MgHfTiO₅ (magnesium hafnium titanium oxide) in Amm2, -1.2% uniaxial deformation along [001]; PBEsol; a: 10.19 Å; b-axis length: 3.873 Å; c-axis lattice parameter: 9.860 Å; theoretical density: 5.646 g/cm³; mean nearest-neighbour (NN) spacing: 1.948 Å; distance from hafnium to the closest atom in its first coordination shell: 1.961 Å
BaAl4Si3 in P4/mmm, on the lattice of BaMg4Si3; SevenNet-l3i5 (machine-learned potential); incompressibility: 22 GPa
Hf₂IPSi₂ in P4mm; PET-OMAD-S (machine-learned potential); second-order elastic constant C44: 31.86 GPa
In3PAs2 in P3m1, -2% uniaxial strain along [0001]; PET-OMat-S (machine-learned potential) (remark: without LO-TO splitting); highest Γ-point phonon frequency: 298 cm^-1
MnPO4 in Cmcm, -2% biaxial strain in the (001) plane; PBEsol (remark: doubtful: it includes the strain energy of another functional's geometry); strain energy E_s: 5.342 meV atom⁻¹
cubic PbZrO3 in Pm-3m; PBE; calculated band gap: 2.44 eV
HfTiCu₂Ge₂ (hafnium titanium copper germanide) in I4mm; PBEsol; near-Fermi-level density of states (DOS, window half-width ≈ 0.4 eV): 0.373 states/eV per atom
SrPb3 in Pm-3m, +2% biaxial strain in the (111) plane; r²SCAN; volume per atom: 32.3 Å^3/atom; vs experiment: unstrained SrPb3 (P4/mmm): volume 30.84 Å³/atom (diffraction)
MoReS₄ (molybdenum rhenium sulfide), two-dimensional (2D) nanosheet, -1.5% equibiaxial in-plane strain; LDA; work function Φ: 4.60 eV
WSSe in P-3m1, -1.2% uniaxial strain along [1-100]; PBE+D3(BJ) (remark: without LO-TO splitting); highest Γ-point phonon frequency: 424 cm^-1; vs experiment: WSSe (Janus 2H-type monolayer, P3m1): highest zone-centre phonon 420 cm⁻¹ (monolayer, 298 K, Raman)
Co₂GaAl intermetallic in P4/mmm, -0.8% (100) biaxial strain; PBE; near-Fermi-level density of states (DOS, window half-width ≈ 0.2 eV): 0.525 states/eV per atom; ⟨v_F⟩: 2.543 10⁵ m/s; strain energy E_s: 1.058 meV atom⁻¹; mean in-plane stress (negative in compression): -1.551 GPa
CCsNS in Pnma, under +2.4% shear between [010] and [001]; r2SCAN+rVV10 (remark: doubtful); directional harmonic mean hole mass ⟨1/m_h*⟩⁻¹: 3.989 mₑ
La3PbC in Pm-3m; PBEsol; intraband plasma frequency ω_p (isotropic average): 2.813 eV; ρ × λ (directional average): 26.23 10⁻¹⁶ Ω m²; Hill-averaged Poisson ratio: 0.233; v_L (polycrystal): 3.966 km/s; transverse sound velocity v_t of the polycrystalline aggregate: 2.339 km/s; Debye temperature Θ_D from the average sound velocity: 255.4 K
Ni3Ag3Sn2 in Pm, +1.2% biaxial strain in the (001) plane; WC; near-Fermi-level density of states (DOS, window half-width ≈ 0.2 eV): 0.490 states/eV per atom; strain energy E_s: 2.350 meV atom⁻¹; mean in-plane stress (negative in compression): 1.931 GPa
Na3LiBr4 in P-43m; PBEsol; volume per atom: 32.0 Å^3/atom
AsBiSe₂Te, two-dimensional (2D) nanosheet, -2% equibiaxial in-plane strain; HSE03 (remark: doubtful); CBM depth below vacuum: 4.58 eV
PtAg intermetallic in P6₃/mmc, using the CoAg cell parameters; PBEsol (remark: doubtful); near-Fermi-level density of states (DOS, window half-width ≈ 0.2 eV): 0.344 states/eV per atom
PbSi₂ (lead silicide) in C2/m; PBE; mean bond length between the Pb site and its 4 nearest neighbours: 2.761 Å
PbSi4CGe4 in R3m; r2SCAN+rVV10; near-Fermi-level density of states (DOS, window half-width ≈ 0.2 eV): 0.217 states/eV per atom
Te2MoS9 in Cmmm; PET-MAD-S 1.6 (machine-learned potential); lowest q = 0 optical phonon frequency ν_opt (minus sign if imaginary): -288.5 cm^-1
SI2 in P42/mnm; LDA; calculated minimum direct band gap: 0.920 eV
AgCu₂Ge (silver copper germanide) in Pm, -1.5% uniaxial deformation along [010]; PET-OMAD-S (machine-learned potential); strain energy E_s: 0.746 meV atom⁻¹; longitudinal stress in uniaxial tension (+) or compression (−): -1.165 GPa
α-Al₂O₃ in R-3c; PBE; calculated band gap: 5.85 eV; vs experiment: band gap 8.7 eV (hR10, ceramic, >99% purity)
WMoSi₄ (tungsten molybdenum silicide) in P2, +4.5% uniaxial deformation along [100]; HSEsol (remark: doubtful: the step to a band edge, which was taken from another method's bands, may not hold here); calculated band gap: 0.32 eV
AgSn in P4/mmm; PBEsol; near-Fermi-level density of states (DOS, window half-width ≈ 0.2 eV): 0.367 states/eV per atom; ⟨v_F⟩: 11.89 10⁵ m/s
HgZnTe₂ (mercury zinc telluride) in P3m1; r²SCAN; volume per atom: 31.8 Å^3/atom
GeN₂OSi in P2₁, -1% (100) biaxial strain; PBE; volume per atom: 13.0 Å^3/atom
NbSTe in R3m; PBE+D3(BJ); theoretical density: 6.470 g/cm³; mean nearest-neighbour (NN) spacing: 2.570 Å; a: 3.459 Å; c-axis lattice parameter: 18.76 Å; mean bond length between the Nb site and its 6 nearest neighbours: 2.627 Å
Cd2ZnS2Se in Imm2, +3% uniaxial strain along [100]; PBEsol; CBM effective mass: 0.10 mₑ
La₂NiAlO₆ (lanthanum nickel aluminum oxide) in P4/mmm; PBEsol; ΔH_f: -2.79 eV atom⁻¹
TiMoNi₃Al₃ intermetallic in R3m; PBEsol; ΔH_f: -0.37 eV atom⁻¹
WGa₃ intermetallic in I4/mmm; PET-MAD-S 1.6 (machine-learned potential) (remark: doubtful: the cell is unstable against strain in DFT); second-order elastic constant C11: 112.1 GPa; second-order elastic constant C12: 210.2 GPa; second-order elastic constant C13: 49.94 GPa; second-order elastic constant C33: 334.8 GPa; second-order elastic constant C44: 55.85 GPa